crystal, space group, system, functional, remark, result, measured
AgSc4Zr, P4/mmm, cell parameters taken from MgSc4Zr, TPSS, -, electronic DOS in a window of about ±0.2 eV centered on the Fermi energy 1.579 states/eV per atom, -
WV2, Fd-3m, cell parameters taken from TaV2, LDA, -, electronic DOS in a window of about ±0.2 eV centered on the Fermi energy 0.555 states/eV per atom, -
BaAu2Ge2, I4/mmm, -, HISS+SOC, -, electronic DOS in a window of about ±0.2 eV centered on the Fermi energy 0.295 states/eV per atom, -
BeTa, Cmcm, -, HSE06, -, electronic DOS in a window of about ±0.2 eV centered on the Fermi energy 0.469 states/eV per atom; average v_F 5.563 10⁵ m/s, -
Co2HfSi2, I4/mmm, "(100) biaxial strain, ε = +3%", r²SCAN, -, electronic DOS in a window of about ±0.2 eV centered on the Fermi energy 0.431 states/eV per atom; directionally averaged bare plasma frequency 4.456 eV; direction-averaged ρλ 12.80 10⁻¹⁶ Ω m²; strain energy 25.99 meV per atom; half-trace of the in-plane stress tensor (compression negative) 10.12 GPa, -
YCuAs, P6_3/mmc, -, HISS, -, electronic DOS in a window of about ±0.2 eV centered on the Fermi energy 0.429 states/eV per atom, -
fluorite-type CoSi2, Fm-3m, -, LDA, -, electronic DOS in a window of about ±0.2 eV centered on the Fermi energy 0.336 states/eV per atom; average v_F 7.559 10⁵ m/s, -
AgAuIn2, P4/mmm, at 10 GPa, GGA-PBEsol, -, electronic DOS in a window of about ±0.2 eV centered on the Fermi energy 0.269 states/eV per atom, -
Ni2PdS4, Cmmm, 12 GPa, MS1, -, electronic DOS in a window of about ±0.2 eV centered on the Fermi energy 0.467 states/eV per atom, -
YFe2GeSi, I4mm, -, r²SCAN, doubtful: it relaxed to a cell whose proportions differ from the given one's by over 8%, electronic DOS in a window of about ±0.2 eV centered on the Fermi energy 0.297 states/eV per atom; spin polarisation near the Fermi level 6.58 %; largest on-site spin moment 2.679 μ_B, -
SnInSeS, R3m, -, BEEF-vdW, -, electronic DOS in a window of about ±0.2 eV centered on the Fermi energy 0.683 states/eV per atom; average v_F 4.161 10⁵ m/s, -
Ca2HgNAs, P4/mmm, -, r²SCAN, -, electronic DOS in a window of about ±0.2 eV centered on the Fermi energy 0.197 states/eV per atom; modulus of rigidity (Hill average) 41.83 GPa; E_Hill 104.9 GPa; elastic stiffness coefficient c11 131.1 GPa; elastic stiffness coefficient c12 28.87 GPa; elastic stiffness coefficient c13 44.76 GPa, -
Au2CuSbSe4, I-42m, at 1.5 GPa, AM05, -, electronic DOS in a window of about ±0.2 eV centered on the Fermi energy 0.455 states/eV per atom, -
cubic ReO3, Pm-3m, -, GGA-PBEsol, -, electronic DOS in a window of about ±0.2 eV centered on the Fermi energy 0.219 states/eV per atom; average v_F 8.726 10⁵ m/s; directionally averaged bare plasma frequency 5.820 eV; direction-averaged ρλ 13.01 10⁻¹⁶ Ω m², plasma energy 5.5 eV
Ga2AlBSb4, P3m1, "(0001) biaxial strain, ε = +2%", r2SCAN+SOC, -, electronic DOS in a window of about ±0.2 eV centered on the Fermi energy 0.040 states/eV per atom; strain energy 8.590 meV per atom; half-trace of the in-plane stress tensor (compression negative) 2.511 GPa, -
Ti2TaNbGe2, P-4m2, cell parameters taken from Sc2TaNbGe2, HISS+SOC, -, electronic DOS in a window of about ±0.2 eV centered on the Fermi energy 0.550 states/eV per atom, -
Zr4CuAg, P4/mmm, on the lattice of Zr4AuAg, LAK, -, electronic DOS in a window of about ±0.2 eV centered on the Fermi energy 0.575 states/eV per atom, -
ScNbMoGa, P4mm, -, r2SCAN-L, -, electronic DOS in a window of about ±0.2 eV centered on the Fermi energy 0.715 states/eV per atom; average v_F 3.084 10⁵ m/s, -
HfCoZn, Cmcm, -, r²SCAN, -, electronic DOS in a window of about ±0.2 eV centered on the Fermi energy 0.488 states/eV per atom, -
Y2AsTe, R-3m, cell parameters taken from Y2PTe, optB88-vdW, -, electronic DOS in a window of about ±0.2 eV centered on the Fermi energy 0.372 states/eV per atom; average v_F 6.213 10⁵ m/s, -
CuSiAsTe, R3m, -, HSE06, -, electronic DOS in a window of about ±0.2 eV centered on the Fermi energy 0.155 states/eV per atom; average v_F 4.128 10⁵ m/s, -
CaLa2Ir, R3m, at 2 GPa, HSE06, -, electronic DOS in a window of about ±0.2 eV centered on the Fermi energy 0.928 states/eV per atom; average v_F 3.461 10⁵ m/s, -
In3Ga, Pm-3m, cell parameters taken from Mg3Ga, LDA, -, electronic DOS in a window of about ±0.2 eV centered on the Fermi energy 0.434 states/eV per atom; average v_F 11.79 10⁵ m/s, -
Hf8Pd, I4/mmm, -, GGA-PBEsol, -, electronic DOS in a window of about ±0.2 eV centered on the Fermi energy 1.164 states/eV per atom; elastic stiffness coefficient c11 176.0 GPa; elastic stiffness coefficient c12 76.12 GPa; elastic stiffness coefficient c13 99.77 GPa; elastic stiffness coefficient c33 139.4 GPa; elastic stiffness coefficient c44 63.04 GPa, -